[LDA] L12 TiIr3 (Pm-3m), -1% biaxial strain in the (001) plane: wavenumber of the lowest-lying optical phonon at the Brillouin zone centre (negative if imaginary) = 135.2 1/cm
[PBEsol] Hf₂TaNbC₄ (Cmmm, #65): formation energy per atom = -0.85 eV/atom
[HSE06] Ni2AuGa (P4/mmm): bulk modulus K = 177 GPa
[r²SCAN+SOC] Tl₂AlGaS₄ (I-42m, #121): formation energy per atom = -0.83 eV/atom
[PET-OMAD-S (machine-learned potential)] ScCu₄In (F-43m, #216): atomic volume = 14.1 Å^3/atom
[r²SCAN0+SOC] In₂GaAuO₆ (P-1, #2), with the lattice vectors of ScIn₂AuO₆: calculated min. direct gap = 4.300 eV
[PET-OMAD-S (machine-learned potential)] Au₃Cd₂ (I4/mmm, #139) (remark: doubtful: it relaxed to a cell whose proportions differ from the given one's by over 8%): formation energy per atom = -0.14 eV/atom
[r2SCAN] AlGaN₂ (R3m, #160), under biaxial strain of +0.8% in the (0001) plane: wavenumber of the lowest-lying optical phonon at the Brillouin zone centre (negative if imaginary) = 118.5 1/cm, average electronic part of the relative permittivity = 4.841, static refractive index n(0) averaged over directions = 2.200, extraordinary minus ordinary refractive index = -0.020 [measured: Al0.5Ga0.5N (alloy, P63mc): electronic permittivity 4.4 (film, in the basal plane, infrared ellipsometry)]
[WC] LaMn₂Ga₂ (I4/mmm, #139) (remark: not the ground state): magnetization M = 1.30 μB/atom
[TM] In2C (P63/mmc): formation energy per atom = 0.73 eV/atom
[SCAN+rVV10] AgLaTe2 (R-3m): electron effective mass m* = 0.59 mₑ
[mBEEF] Hg₂Cd₃S₄Se (R3m, #160) (remark: doubtful: it includes the strain energy of another functional's geometry): formation energy per atom = -0.51 eV/atom
[r²SCAN+D3(BJ)] AsOF (Pna21): wavenumber of the lowest-lying optical phonon at the Brillouin zone centre (negative if imaginary) = 52.42 1/cm
[LDA] Cu₂AgAu (P2/m, #10): D(E) averaged from about 0.2 eV below to about 0.2 eV above E_F = 0.297 states/eV per atom, average v_F = 10.31 10⁵ m/s
[r2SCAN] Cd₃Pt₄Al (I4/mmm, #139): D(E) averaged from about 0.2 eV below to about 0.2 eV above E_F = 0.234 states/eV per atom
[rev-vdW-DF2] TlRhF6 (R-3): atomic volume = 13.7 Å^3/atom
[WC] Zr₅MoN₆ (P-6m2, #187) (remark: doubtful: it includes the strain energy of another functional's geometry): formation energy per atom = -1.81 eV/atom
[MACE-MPA-0 (machine-learned potential)] Sr2Ni4SiGe3 (Amm2): formation energy per atom = -0.53 eV/atom
[PBEsol] FrLiHgS2 (I-4m2), +2.25% shear strain between [110] and [001]: E(ε) − E(0) = 0.606 meV atom⁻¹, τ = 0.342 GPa
[r²SCAN+D3(BJ)] 15R-SiC: calculated bandgap energy = 2.33 eV [measured: band gap 3.02 eV (15R, 0 K, indirect)]
[r²SCAN+D4] Al5P2As3 (I-4m2), at 6 GPa: calculated bandgap energy = 1.64 eV
[r2SCAN] Mn₅Rh (P-62m, #189): mass per unit volume = 9.524 g/cc, ⟨d_NN⟩ = 2.460 Å, unit cell dimension a = 4.369 Å, c-axis lattice parameter = 3.983 Å, ⟨d⟩ from the Rh site to its 12 NNs = 2.510 Å
[HSE06] infinite-layer CaCuO₂, under biaxial strain of -0.8% in the (110) plane: calculated bandgap energy = 0.00 eV [measured: unstrained CaCuO2 (P4/mmm): band gap 1.5 eV]
[PBEsol] HfCuGe (P4/nmm): D(E) averaged from about 0.2 eV below to about 0.2 eV above E_F = 0.336 states/eV per atom, orientationally averaged unscreened plasma frequency = 4.851 eV, in-plane Drude plasma frequency = 4.896 eV, c-axis Drude plasma frequency = 4.758 eV, direction-averaged ρλ = 13.86 10⁻¹⁶ Ω m², product of resistivity and electron mean free path in the ab plane = 14.09 10⁻¹⁶ Ω m²
[PET-OMAD-S (machine-learned potential)] SnSi₂ (Imma, #74), P = 1 GPa: atomic volume = 23.7 Å^3/atom
[r2SCAN] Lu₂O₂S (P-3m1, #164): calculated bandgap energy = 3.48 eV [measured: optical gap 4.48 eV (at an unstated temperature, by diffuse reflectance, on a powder)]
[r2SCAN] KAg₃HfSe₄ (P-43m, #215): mass per unit volume = 5.228 g/cc, ⟨d_NN⟩ = 2.649 Å, unit cell dimension a = 6.481 Å, ⟨d⟩ from the Hf site to its 4 NNs = 2.514 Å
[r²SCAN+rVV10] Sn2TiS5Se (Cm) (remark: doubtful): electron effective mass m* = 1.01 mₑ
[HISS] BaAu₂BP (I4mm, #107): calculated bandgap energy = 0.00 eV
[B1WC] CsTiO₆Cl (P312, #149), under biaxial strain of -1.2% in the (0001) plane: calculated bandgap energy = 2.85 eV
[vdW-DF-cx] Ta2Nb4C3N3 (P3m1): formation energy per atom = -0.99 eV/atom
[HSE06+D3(BJ)] CH₅NO₂ (Pc, #7), P = 4 GPa: calculated min. direct gap = 6.062 eV